* Cs3CuFeO4 [C2/c]: DFT (r2SCAN) maximum local magnetic moment 3.59 μ_B, saturation magnetization 0.00 T, FM stabilisation energy against the most favourable competing order -1 meV per magnetic atom
* Fe2GeSe4 [Pma2]: r²SCAN+rVV10 maximum local magnetic moment 3.01 μ_B, saturation magnetization 0.00 T
* CeCuAl [P-62m]: DFT-PBE maximum local magnetic moment 0.54 μ_B, saturation magnetization 0.13 T, magnitude of the spin polarization at the Fermi level 67 %, FM stabilisation energy against the most favourable competing order 2 meV per magnetic atom
* YFe8Ni4 [I4/mmm]: DFT (r2SCAN) maximum local magnetic moment 2.91 μ_B, saturation magnetization 1.74 T, magnitude of the spin polarization at the Fermi level 48 %, FM stabilisation energy against the most favourable competing order 76 meV per magnetic atom
* Ag2IrNa2O4 [P42/m, no. 84]: DFT (r2SCAN) maximum local magnetic moment 1.08 μ_B, saturation magnetization 0.00 T, FM stabilisation energy against the most favourable competing order -78 meV per magnetic atom
* F8MnSb [P-1, no. 2]: r²SCAN+U+rVV10 maximum local magnetic moment 3.28 μ_B, saturation magnetization 0.33 T
* Mn2ScSbO6 [P21/c]: r²SCAN+rVV10 maximum local magnetic moment 4.13 μ_B, saturation magnetization 0.00 T, FM stabilisation energy against the most favourable competing order -25 meV per magnetic atom; vs measured: Mn2ScSbO6 (R3): ordered moment = 4.62 μB (for Mn, 4 K, neutron powder diffraction)
* AgF3H [Pnma, no. 62]: DFT (r2SCAN) maximum local magnetic moment 0.50 μ_B, saturation magnetization 0.00 T, FM stabilisation energy against the most favourable competing order -60.4 meV per magnetic atom
* Cr5S8Zn [I-4m2, no. 119]: DFT (r2SCAN) maximum local magnetic moment 3.22 μ_B, saturation magnetization 0.74 T, FM stabilisation energy against the most favourable competing order 7 meV per magnetic atom
* AgNiF4 [I-4m2]: r²SCAN+U maximum local magnetic moment 1.75 μ_B, saturation magnetization 0.00 T
* YNi3 [R-3m]: DFT-PBE maximum local magnetic moment 0.15 μ_B, saturation magnetization 0.07 T, magnitude of the spin polarization at the Fermi level 34 %, FM stabilisation energy against the most favourable competing order 1 meV per magnetic atom; vs measured: ordered moment = 0.065 μB (for Ni, neutron diffraction), saturation moment per atom = 0.03 μB (magnetic measurement)
* FeH2Zr2 [I4/mmm, no. 139]: DFT (r2SCAN) maximum local magnetic moment 1.83 μ_B, saturation magnetization 0.00 T, magnitude of the spin polarization at the Fermi level 0.0 %, FM stabilisation energy against the most favourable competing order -11 meV per magnetic atom
* As2MnS2Se2 [C2/c, no. 15]: r²SCAN+rVV10 maximum local magnetic moment 4.27 μ_B, saturation magnetization 0.00 T, FM stabilisation energy against the most favourable competing order -17 meV per magnetic atom
* Fe4O5 [P1, no. 1]: r²SCAN+U maximum local magnetic moment 3.76 μ_B, saturation magnetization 0.00 T, magnitude of the spin polarization at the Fermi level 67 %, FM stabilisation energy against the most favourable competing order -93 meV per magnetic atom
* Fe2O5Tl [P-1, no. 2]: r²SCAN+U (remark: the magnetic order is undecided) maximum local magnetic moment 3.91 μ_B, saturation magnetization 0.51 T, FM stabilisation energy against the most favourable competing order -87 meV per magnetic atom
* N2NaU [I41/amd, no. 141]: DFT-PBE maximum local magnetic moment 0.75 μ_B, saturation magnetization 0.00 T, FM stabilisation energy against the most favourable competing order -22.9 meV per magnetic atom
* Mn2Rh3As [Immm]: DFT (r2SCAN) maximum local magnetic moment 4.06 μ_B, saturation magnetization 0.00 T, magnitude of the spin polarization at the Fermi level 0.0 %, FM stabilisation energy against the most favourable competing order -30.3 meV per magnetic atom
* RbMnCrF6 [Imma]: DFT-PBE maximum local magnetic moment 4.09 μ_B, saturation magnetization 0.00 T, FM stabilisation energy against the most favourable competing order -11 meV per magnetic atom
* BaGdAuSe3 [Cmcm]: r²SCAN+rVV10 (remark: the magnetic order is undecided) maximum local magnetic moment 6.98 μ_B, saturation magnetization 0.00 T, FM stabilisation energy against the most favourable competing order 0.0 meV per magnetic atom
* CrF4Sr [I4/mcm, no. 140]: DFT (r2SCAN) maximum local magnetic moment 3.04 μ_B, saturation magnetization 0.53 T, FM stabilisation energy against the most favourable competing order 0.0 meV per magnetic atom
* CoCrFeO4 [Imma, no. 74]: r²SCAN+U maximum local magnetic moment 3.99 μ_B, saturation magnetization 0.31 T, FM stabilisation energy against the most favourable competing order -75.1 meV per magnetic atom; vs measured: CoCrFeO4 (spinel, Fd-3m): saturation moment per atom = 0.143 μB (4 K)
* CsF6MnZn [Imma, no. 74]: DFT (r2SCAN) maximum local magnetic moment 3.26 μ_B, saturation magnetization 0.00 T, FM stabilisation energy against the most favourable competing order -33 meV per magnetic atom
* Cs2CrF4 [P4/mmm]: r²SCAN+U maximum local magnetic moment 2.90 μ_B, saturation magnetization 0.00 T, FM stabilisation energy against the most favourable competing order -53 meV per magnetic atom
* Na2ReBr6 [R-3]: r²SCAN+rVV10 maximum local magnetic moment 1.99 μ_B, saturation magnetization 0.00 T, FM stabilisation energy against the most favourable competing order -9 meV per magnetic atom